{"compound": "Li3ScGa2S6", "system": "sheet, same cell size and shape as Li3AlGa2S6", "method": "GGA-PBEsol", "theoretical direct gap Eg,dir [eV]": 2.710}
{"compound": "Hf3ZrCN3", "space_group": "Amm2", "method": "GGA-PBE", "unit cell dimension a [Å]": 3.242, "length of lattice vector b [Å]": 6.494, "unit-cell parameter c [Å]": 9.177, "theoretical density [g/cm^3]": 11.70, "average nearest-neighbor distance ⟨dNN⟩ [Å]": 2.274}
{"compound": "MnCoSb2As2", "space_group": "Pm", "system": "P = 8 GPa", "method": "r²SCAN", "density of states within about 0.2 eV of the Fermi energy [states/eV per atom]": 0.372, "spin polarization around the Fermi energy [%]": -40.86, "largest local spin magnetic moment μ_spin [μB]": 2.308}
{"compound": "Nd2BiO2", "space_group": "I4/mmm", "method": "SevenNet-l3i5 (machine-learned potential)", "atomic volume [Å3/atom]": 22.9}
{"compound": "Ta2O5", "space_group": "Cmmm", "system": "+1% isotropic strain within the (001) plane", "method": "HSE06@PBE", "theoretical direct gap Eg,dir [eV]": 4.577, "experiment": "unstrained Ta2O5 (Amm2): band gap = 4.0 eV (powder, diffuse reflectance)"}
{"compound": "Ag3As", "space_group": "P63cm", "system": "+4.5% isotropic strain within the (0001) plane", "method": "GGA-PBEsol", "unit cell dimension a [Å]": 8.106, "unit-cell parameter c [Å]": 7.838, "theoretical density [g/cm^3]": 8.902, "average nearest-neighbor distance ⟨dNN⟩ [Å]": 2.652, "shortest bond length from As to its first coordination sphere [Å]": 2.600, "distance from As to its farthest first-shell neighbor [Å]": 3.439}
{"compound": "ordered Ni2Ge0.5Si0.5", "space_group": "R-3m", "method": "optB86b-vdW", "E_form [eV atom⁻¹]": -0.28}
{"compound": "Hg2SSe", "space_group": "P-4m2", "system": "+1% biaxial strain in the (001) plane, other dimensions held", "method": "Stillinger-Weber (force field)", "strain energy per atom [meV per atom]": 2.104, "half-trace of the in-plane stress tensor (compression negative) [GPa]": 1.248}